Calculated properties

[r2SCAN meta-GGA] B19 TiAu (space group Pmma), -1% (100) biaxial strain: lattice parameter a = 4.638 Å, lattice parameter b = 2.932 Å, lattice parameter c = 4.892 Å, density = 12.22 g/cm^3, avg. NN distance rNN = 2.834 Å, minimum first-shell distance around Ti = 2.834 Å; vs expt.: TiAu (Pmma): a = 4.6, b = 2.93, c = 4.85 Å (powder, X-ray diffraction, on the paper's own axes)
[r2SCAN meta-GGA] MgZnPbSnS4 (space group P2/m): lattice parameter a = 6.724 Å, lattice parameter b = 3.870 Å, lattice parameter c = 6.887 Å, density = 5.332 g/cm^3, avg. NN distance rNN = 2.688 Å, lattice angle β of the conventional cell = 109.1 deg
[r2SCAN meta-GGA] Hg4 Mg1 Se4 Te2 Zn1 (space group Cm), pressurized to 4 GPa: lattice parameter a = 7.391 Å, lattice parameter b = 12.79 Å, lattice parameter c = 7.001 Å, density = 7.341 g/cm^3, avg. NN distance rNN = 2.531 Å, minimum first-shell distance around Zn = 2.386 Å
[r2SCAN meta-GGA] Ag1 Mg4 Rh1 (space group P4/mmm): lattice parameter a = 3.263 Å, lattice parameter c = 10.12 Å, density = 4.745 g/cm^3, avg. NN distance rNN = 2.761 Å
[r2SCAN meta-GGA] FePdPt2 (space group P4/mmm): lattice parameter a = 3.886 Å, lattice parameter c = 3.865 Å, density = 15.72 g/cm^3, avg. NN distance rNN = 2.741 Å, minimum first-shell distance around Fe = 2.741 Å, largest Fe–ligand distance in the first coordination shell = 2.748 Å
[r2SCAN meta-GGA] Se1 Zn1 (space group P3m1): lattice parameter a = 4.003 Å, lattice parameter c = 26.22 Å, density = 5.270 g/cm^3, avg. NN distance rNN = 2.453 Å, minimum first-shell distance around Se = 2.452 Å, largest Se–ligand distance in the first coordination shell = 2.459 Å; vs expt.: Se1 Zn1 (F-43m): density = 5.26 g/cm³ (theoretical density)
[r2SCAN meta-GGA] C2 Ge3 Si3 (space group Cm): lattice parameter a = 11.60 Å, lattice parameter b = 3.505 Å, lattice parameter c = 6.182 Å, density = 4.371 g/cm^3, avg. NN distance rNN = 2.043 Å, lattice angle β of the conventional cell = 99.37 deg
[r2SCAN meta-GGA] rutile SnO2 (space group P4_2/mnm): lattice parameter a = 4.760 Å, lattice parameter c = 3.201 Å, density = 6.902 g/cm^3, avg. NN distance rNN = 2.059 Å, minimum first-shell distance around Sn = 2.059 Å, largest Sn–ligand distance in the first coordination shell = 2.066 Å; vs expt.: a = 4.74, c = 3.187 Å (powder, room-temperature XRD), density = 6950 kg/m³, or 6.95 g/cm³ (tetragonal, 293 K)
[r2SCAN meta-GGA] C2 Zr3 (space group P-3m1): lattice parameter a = 3.349 Å, lattice parameter c = 8.100 Å, density = 6.285 g/cm^3, avg. NN distance rNN = 2.285 Å, minimum first-shell distance around C = 2.258 Å, largest C–ligand distance in the first coordination shell = 2.393 Å
[HSE06 hybrid DFT] Ge1 Si2 Sn1 (space group Cc): lattice parameter a = 8.174 Å, lattice parameter b = 8.173 Å, lattice parameter c = 7.026 Å, density = 4.293 g/cm^3, avg. NN distance rNN = 2.434 Å, lattice angle β of the conventional cell = 125.3 deg
[r2SCAN meta-GGA] Be1 C1 N2 (space group I-42d): lattice parameter a = 7.721 Å, lattice parameter c = 5.063 Å, density = 2.158 g/cm^3, avg. NN distance rNN = 1.347 Å, minimum first-shell distance around C = 1.222 Å, largest C–ligand distance in the first coordination shell = 1.222 Å
[r2SCAN meta-GGA] Zn3S2Se (space group R3m), +4.5% biaxial strain in the (0001) plane: lattice parameter a = 4.046 Å, lattice parameter c = 27.83 Å, density = 4.284 g/cm^3, avg. NN distance rNN = 2.376 Å, minimum first-shell distance around Se = 2.466 Å, largest Se–ligand distance in the first coordination shell = 2.469 Å
[HSE06 hybrid DFT] Rb2CsKAg4S4 (space group C2/m), -1% biaxial strain in the (100) plane: lattice parameter a = 21.31 Å, lattice parameter b = 4.349 Å, lattice parameter c = 7.565 Å, density = 4.561 g/cm^3, avg. NN distance rNN = 2.835 Å, minimum first-shell distance around S = 2.496 Å
[HSE06 hybrid DFT] F6 Sc1 Tl1 (space group R-3), pressurized to 5 GPa: lattice parameter a = 5.018 Å, lattice parameter c = 14.83 Å, density = 5.598 g/cm^3, avg. NN distance rNN = 2.019 Å, minimum first-shell distance around Sc = 2.002 Å, largest Sc–ligand distance in the first coordination shell = 2.002 Å
[r2SCAN meta-GGA] C1 N2 Nb2 Ti1 (space group I4/mmm): lattice parameter a = 3.095 Å, lattice parameter c = 13.32 Å, density = 7.123 g/cm^3, avg. NN distance rNN = 2.127 Å
[r2SCAN meta-GGA] Al1 Co2 Ta1 (space group P4/mmm): lattice parameter a = 2.781 Å, lattice parameter c = 6.504 Å, density = 10.76 g/cm^3, avg. NN distance rNN = 2.503 Å
[HSE06 hybrid DFT] BaMgAg2V2O8 (space group P-3): lattice parameter a = 5.519 Å, lattice parameter c = 7.264 Å, density = 5.262 g/cm^3, avg. NN distance rNN = 1.902 Å
[r2SCAN meta-GGA] Ba2 O1 Te1 (space group P4/nmm): lattice parameter a = 5.070 Å, lattice parameter c = 10.06 Å, mean radius of the first coordination shell around the barium site = 2.639 Å; vs expt.: a = 5.034, c = 9.944 Å (single crystal, 200 K, single-crystal X-ray diffraction)
[r²SCAN+D3(BJ)] Hg1 P1 Sb1 (space group Cm), -0.8% uniaxial strain parallel to [010]: lattice parameter a = 6.403 Å, lattice parameter b = 3.664 Å, lattice parameter c = 7.499 Å, density = 6.950 g/cm^3, avg. NN distance rNN = 2.839 Å, minimum first-shell distance around Hg = 3.396 Å
[DFT (PBEsol)] Ba1 Si2 (space group P6/mmm): lattice parameter a = 4.091 Å, lattice parameter c = 5.003 Å, density = 4.431 g/cm^3, avg. NN distance rNN = 2.721 Å; vs expt.: a = 4.39, c = 4.83 Å (diffraction); Ba1 Si2 (orthorhombic Ba1 Si2 type, Pnma): density = 3.54 g/cm³
[r2SCAN meta-GGA] Cd1 Mg1 S2 (space group P-4m2): lattice parameter a = 4.086 Å, lattice parameter c = 5.739 Å, density = 3.481 g/cm^3, avg. NN distance rNN = 2.474 Å
[r2SCAN meta-GGA] As1 Mg2 Na2 Sb1 (space group P4mm): lattice parameter a = 4.516 Å, lattice parameter c = 7.378 Å, density = 3.214 g/cm^3, avg. NN distance rNN = 2.855 Å
[r2SCAN meta-GGA] Al2 Cu1 Ir1 (space group Fm-3m): lattice parameter a = 5.972 Å, density = 9.657 g/cm^3, avg. NN distance rNN = 2.586 Å
[DFT (PBEsol)] La1 Ni1 O4 (space group P-1), -2% uniaxial strain parallel to [001]: lattice parameter a = 3.938 Å, lattice parameter b = 3.944 Å, lattice parameter c = 5.709 Å, density = 5.701 g/cm^3, avg. NN distance rNN = 1.774 Å, minimum first-shell distance around La = 2.417 Å
[r²SCAN+D3(BJ)] Mo1 S3 Se5 W3 (space group P3m1), pressurized to 3 GPa: lattice parameter a = 3.220 Å, lattice parameter c = 24.74 Å, density = 8.513 g/cm^3, avg. NN distance rNN = 2.457 Å, minimum first-shell distance around W = 2.404 Å, largest W–ligand distance in the first coordination shell = 2.515 Å
[HSE06 hybrid DFT] Ag1 Li1 O6 Ta2 (space group R3): lattice parameter a = 5.381 Å, lattice parameter c = 13.86 Å, density = 8.209 g/cm^3, avg. NN distance rNN = 1.987 Å, avg. distance from Ta to its 6 NNs = 1.992 Å
[r2SCAN meta-GGA] LiNbO3-type ZnTiO3 (space group R3c): lattice parameter a = 5.083 Å, lattice parameter c = 13.75 Å, density = 5.222 g/cm^3, avg. NN distance rNN = 1.889 Å, minimum first-shell distance around O = 1.858 Å, largest O–ligand distance in the first coordination shell = 2.238 Å; vs expt.: a = 5.095, c = 13.718 Å (powder X-ray diffraction); ZnTiO3 (R-3): density = 5.16 g/cm³
[r2SCAN meta-GGA] Al2 Ga3 P2 Sb3 (space group R3m): lattice parameter a = 4.150 Å, lattice parameter c = 50.91 Å, density = 4.530 g/cm^3, avg. NN distance rNN = 2.493 Å, minimum first-shell distance around P = 2.373 Å, largest P–ligand distance in the first coordination shell = 2.490 Å
[r2SCAN meta-GGA] C2 Ge1 Si9 (space group Pmm2): lattice parameter a = 3.603 Å, lattice parameter b = 3.604 Å, lattice parameter c = 15.29 Å, density = 2.922 g/cm^3, avg. NN distance rNN = 2.187 Å, minimum first-shell distance around C = 2.018 Å
[r2SCAN meta-GGA] Mg1 S2 Zn1 (space group Pna2_1): lattice parameter a = 6.775 Å, lattice parameter b = 7.841 Å, lattice parameter c = 6.362 Å, density = 3.023 g/cm^3, avg. NN distance rNN = 2.364 Å, avg. distance from S to its 4 NNs = 2.395 Å
[r²SCAN+D3(BJ)] Au2SiTe3 (space group Cmc21): lattice parameter a = 12.30 Å, lattice parameter b = 8.533 Å, lattice parameter c = 6.879 Å, density = 7.403 g/cm^3, avg. NN distance rNN = 2.544 Å
[r2SCAN meta-GGA] chalcopyrite MgSiP2: lattice parameter a = 5.713 Å, lattice parameter c = 10.18 Å, density = 2.285 g/cm^3, avg. NN distance rNN = 2.323 Å, avg. distance from Si to its 4 NNs = 2.250 Å; vs expt.: a = 5.72, c = 10.11 Å, density = 2.3 g/cm³ (chalcopyrite, 298 K, X-ray)